Computed values

r2SCAN predicts that La3CoSi2 [Pnma] has a mean Bader basin volume V_Bader of La of 25.1 Å3, a mean Bader basin volume V_Bader of Co of 18.3 Å3 and a mean Bader basin volume V_Bader of Si of 29.6 Å3.
r2SCAN gives Hf1 Nb3 [Cmcm] a Hf 5d electron count per atom (filled states) of 2.9, a normalized first moment of the occupied Hf 5d projected density of states about E_F of -1.62 eV, a Nb 4d electron count per atom (filled states) of 4.3 and a normalized first moment of the occupied Nb 4d projected density of states about E_F of -1.63 eV.
As measured, Ag2 O1 (Pn-3m) has a refractive index of 2.7. r²SCAN shifted to the HSE06 gap gives Ag2 O1 [Cmcm] a refractive index extrapolated to infinite wavelength of 2.78, a high-frequency relative permittivity of 7.70, a refractive index n (λ = 589 nm) of 3.38, a birefringence Δn at long wavelengths of 0.134, a birefringence at 589 nm of 0.310 and an absorption threshold for vertical transitions at α = 1 μm⁻¹ of 2.01 eV.
r²SCAN+rVV10 predicts that CoPtTe4 [P2/m] has a DOS(E_F) of 0.27 per eV per atom.
r²SCAN+rVV10 predicts that Cr1 Cu1 Sn1 Te4 [Imma] has a Sn 5p electron count per atom (filled states) of 2.3, a Te 5s electron count per atom (filled states) of 1.8, a normalized first moment of the occupied Te 5s projected density of states about E_F of -11.29 eV, a Te 5p electron count per atom (filled states) of 4.4 and a normalized first moment of the occupied Te 5p projected density of states about E_F of -2.79 eV.
r2SCAN predicts that F8 Ge1 Sr2 [C2/m] has a r2SCAN band gap before spin-orbit correction of 6.30 eV.
When C30H36Br2N2O4 (P-1) is measured, the volume is 9.52 Å³/atom (153 K, diffraction). r²SCAN+rVV10 predicts that C30H36Br2N2O4 [P-1] has a V/N of 9.1 A^3/atom.
r2SCAN gives Mn1 Ru3 Sc2 [P63/mmc] a Sc 3d electron count per atom (filled states) of 1.8, a normalized first moment of the occupied Sc 3d projected density of states about E_F of -2.08 eV, a Mn 3d electron count per atom (filled states) of 5.6, a normalized first moment of the occupied Mn 3d projected density of states about E_F of -2.78 eV, a Ru 4d electron count per atom (filled states) of 7.4 and a normalized first moment of the occupied Ru 4d projected density of states about E_F of -2.76 eV.
HSE06 gives F6 In3 Na1 [Fm-3m] a calculated band gap of 4.06 eV.
r2SCAN predicts that KGeO(PO4) [Pna21] has a P 3p electron count per atom (filled states) of 1.1, a centre of gravity of the occupied P 3p states with respect to the top of the valence band of -5.48 eV, an O 2p electron count per atom (filled states) of 5.1 and a centre of gravity of the occupied O 2p states with respect to the top of the valence band of -2.87 eV.
r²SCAN+rVV10 gives NaTl3Te2 [C2/m] an E_form of -0.47 eV/atom.
r2SCAN gives Ga1 Ge2 Y1 [P4/mmm] an E_form of -0.43 eV/atom.